GaIr2Hf (I4/mmm, #139) was studied in vdW-DF-cx, where its DOS within ~0.2 eV of E_F equals 0.224 states/eV per atom and its average band velocity magnitude at E_F equals 8.785 10⁵ m/s.

KGeO6I (P312) (-1.2% uniaxial strain along [1-100]) was studied in r²SCAN, where its mean lateral strain ε_lat equals 0.393 %.

Within r²SCAN+D4, In5Ga2Sb7 (R3m) is found to have a volume of 33.0 Å³/atom.

MnGa4 (Im-3m) (at 8 GPa) was studied in rMS-RPBEl, where its DOS within ~0.4 eV of E_F equals 0.265 states/eV per atom and its maximum spin magnetic moment on a single atom equals 1.293 μB. In experiments on MnGa4 (cubic PtHg4 type, Im-3m) at ambient pressure, the ordered moment is 0.8 μB (for Mn, 1.5 K, neutron powder diffraction).

SrAsH (P2_1/m, #11) was studied in PBEsol, where its computed min. direct gap equals 0.497 eV.

Within r²SCAN, InPO4 (I-4, #82) is found to have a volume of 17.3 Å³/atom. In the lab, InPO4 (Cmcm) shows a volume of 11.75 Å³/atom (diffraction).

Within PBEsol, La2RuRhGe2 (P-4m2) is found to have a density ρ of 8.171 g/cm^3, an average nearest-neighbour interatomic distance of 2.701 Å, a unit-cell edge length a of 4.227 Å, a cell parameter along the c axis of 7.133 Å and a mean distance between the lanthanum site and the 8 closest atoms of 3.106 Å.

ZnHg2 (P-3m1, #164) was studied in PBEsol, where its DOS within ~0.2 eV of E_F equals 0.310 states/eV per atom, its G_Hill equals 6.70 GPa, its polycrystalline Young's modulus (Hill) equals 19.26 GPa and its ν_H equals 0.437.

AlScYN3 (P3m1, #156) (+1.6% uniaxial strain along [1-100], other dimensions held) was studied in N12, where its total energy per atom referenced to zero strain equals 2.960 meV/atom and its uniaxial stress (tension positive) equals 5.649 GPa.

NbAlPb2O6 (Fm-3m, #225) was studied in LDA, where its enthalpy of formation equals -2.49 eV/atom.

Within LDA, Zn3Se2Te (Imm2, #44) (remark: doubtful) is found to have an average high-frequency dielectric constant of 8.171 and a long-wavelength index of refraction (isotropic average) of 2.859.

Within LDA, Bi4Sb2S3 (P-3m1, #164) is found to have a C13 of 34.40 GPa, a C33 of 58.05 GPa, a C44 of 41.59 GPa and a ν_H of 0.248.

MgPt6Si (P4/mmm) was studied in LDA, where its DOS within ~0.2 eV of E_F equals 0.599 states/eV per atom.

ZrS3 (P2_1/m, #11) (-1% uniaxial strain along [100]) was studied in rVV10, where its total energy per atom referenced to zero strain equals 0.746 meV/atom and its uniaxial stress (tension positive) equals -1.039 GPa.

Within r²SCAN+D3(BJ)-ATM, GaCu3Ti2 (R-3m, #166) is found to have an enthalpy of formation of -0.27 eV/atom.

Within HSE06, NiCoP (P4/nmm, #129) is found to have a computed E_gap of 0.00 eV.

WCdN2 (P6_3mc, #186) was studied in PET-OMat-S (machine-learned potential), where its lowest q = 0 optical phonon frequency ν_opt (minus sign if imaginary) equals 24.10 cm^-1.

Within HSE06, ScAl3N4 (Pm) (+3% biaxial strain in the (100) plane) is found to have a computed E_gap of 4.37 eV.

Within HSE06, SnK2TeO6 (R3, #146) is found to have a computed E_gap of 4.39 eV.

hcp Ga was studied in BEEF-vdW, where its volume equals 19.7 Å³/atom. In the lab, Ga (Cmcm) shows a volume of 18.68 Å³/atom (257 K, diffraction).

Within SOGGA, Sc2RuPt (P4/mmm) (+1% biaxial strain in the (100) plane) (remark: doubtful) is found to have a DOS within ~0.2 eV of E_F of 0.239 states/eV per atom and an average band velocity magnitude at E_F of 5.177 10⁵ m/s.

InLaGe (C2/m, #12) was studied in PBEsol, where its lowest q = 0 optical phonon frequency ν_opt (minus sign if imaginary) equals 67.46 cm^-1, its electron-phonon coupling strength λ equals 0.462 and its conduction-electron mean free path at 300 K equals 5.892 nm.

Ge3Si7 (R3m, #160) (+0.75% biaxial strain in the (0001) plane) was studied in HSE06, where its volume equals 21.1 Å³/atom.

Within HSE06, MnS2 (R-3m, #166) (+1.2% biaxial strain in the (0001) plane) is found to have a computed E_gap of 0.53 eV. As measured, unstrained MnS2 (Pa-3) has a band gap of 2.0 eV (approximate value quoted from Zhou et al.).

Pt3Na2Se4 (Fmmm, #69) was studied in vdW-DF-cx, where its enthalpy of formation equals -0.45 eV/atom.

half-Heusler BiPdSc was studied in LDA, where its volume equals 21.4 Å³/atom.

GaTiSi (Cmcm, #63) (at 6 GPa) was studied in LDA, where its computed E_gap equals 0.00 eV.

HgAg2GeS2Te2 (Fmm2, #42) was studied in PBEsol (remark: without LO-TO splitting), where its highest optical phonon frequency at Γ equals 318 cm^-1.

Within CAM-B3LYP, CaRbH2F (P4/mmm, #123) is found to have a computed E_gap of 7.40 eV.

Zn2MgO3 (P3m1, #156) (+4.5% biaxial strain in the (0001) plane, other dimensions held) was studied in PBEsol, where its total energy per atom referenced to zero strain equals 40.98 meV/atom and its mean in-plane stress (negative in compression) equals 12.11 GPa.

Within PBEsol, Y6C2NO3 (C2/m, #12) is found to have a DOS within ~0.4 eV of E_F of 0.135 states/eV per atom.

Cu2LiCsBr4 (I222, #23) (-1% uniaxial strain along [100]) was studied in r²SCAN, where its total energy per atom referenced to zero strain equals 0.150 meV/atom and its uniaxial stress (tension positive) equals -0.146 GPa.